Computed values

coesite (silica), -3% biaxial strain in the (001) plane by Vashishta (force field) => V/N 11 Å3/atom [experiment: unstrained SiO2 (C2/c): volume = 11.39 Å³/atom (diffraction)]